DFT results

With r²SCAN, we obtain for Pd3CuAg2 in P-3m1 a compression modulus of 151 GPa.
Calculations on Sr2MgZn in P4/mmm with r²SCAN yield a compression modulus of 24 GPa.
With r²SCAN+rVV10, we obtain for Cu3TaTe4 in P-43m a compression modulus of 38 GPa.
With r²SCAN, we obtain for hexagonal Yb$_{2}$Ni$_{12}$As$_{7}$ in P$\bar{6}$, hexagonal a compression modulus of 152 GPa. In experiments on it, the bulk modulus is 111.3 GPa (powder, synchrotron XRD in a diamond anvil cell).
With r²SCAN, we obtain for orthorhombic La$_{5}$N$_{4}$F in Immm, orthorhombic a compression modulus of 116 GPa.
Calculations on tetragonal Co$_{4}$Ir in I4/m, tetragonal with r²SCAN yield a compression modulus of 218 GPa.
With r²SCAN, we obtain for monoclinic La$_{3}$Fe$_{2}$Si$_{4}$ in C2/m, monoclinic a compression modulus of 77 GPa.
With r²SCAN, we obtain for tetragonal WNiIr$_{2}$ in I4/mmm, tetragonal a compression modulus of 334 GPa.
Calculations on orthorhombic La$_{3}$Mg$_{2}$Au$_{3}$Al in Amm2, orthorhombic with r²SCAN yield a compression modulus of 67 GPa.
Calculations on tetragonal Ca$_{2}$ThSi$_{8}$O$_{20}$ in I422, tetragonal with r²SCAN yield a compression modulus of 127 GPa.
Calculations on tetragonal AgAlGeS$_{4}$ in I$\bar{4}$, tetragonal with r²SCAN yield a compression modulus of 40 GPa.
Calculations on monoclinic NdCoC$_{2}$ in Cc, monoclinic with r²SCAN yield a compression modulus of 170 GPa.
With r²SCAN, we obtain for BaSrV4N8 in P-31m a compression modulus of 95 GPa.
With r²SCAN, we obtain for monoclinic CaLa$_{2}$HfO$_{6}$ in P2$_{1}$/c, monoclinic a compression modulus of 142 GPa.
Calculations on triclinic SnSO$_{4}$ in P$\bar{1}$, triclinic with r²SCAN+rVV10 yield a compression modulus of 29 GPa.
With r²SCAN, we obtain for orthorhombic CaMgPtSn in Amm2, orthorhombic a compression modulus of 67 GPa.
Calculations on YTa2Ge2 in I4/mmm with r²SCAN yield a compression modulus of 139 GPa.
Calculations on orthorhombic VCo$_{3}$Zn$_{2}$ in Cmmm, orthorhombic with r²SCAN yield a compression modulus of 165 GPa.
Calculations on tetragonal CaYRhPd in P4mm, tetragonal with r²SCAN yield a compression modulus of 78 GPa.
With r²SCAN, we obtain for Pd2HfIn in Fm-3m a compression modulus of 160 GPa.
With r²SCAN+U, we obtain for trigonal LaMnCrO$_{6}$ in P$\bar{3}$1c, trigonal a compression modulus of 154 GPa.
Calculations on orthorhombic yttrium copper boride Y2CuB2 in Cmmm with r²SCAN yield a compression modulus of 99 GPa.
Calculations on olivine MnFeSiO$_{4}$ with r²SCAN+U yield a compression modulus of 136 GPa.
Calculations on cubic AgBi$_{2}$S$_{4}$ in Fd$\bar{3}$m, cubic with r²SCAN+rVV10 yield a compression modulus of 64 GPa.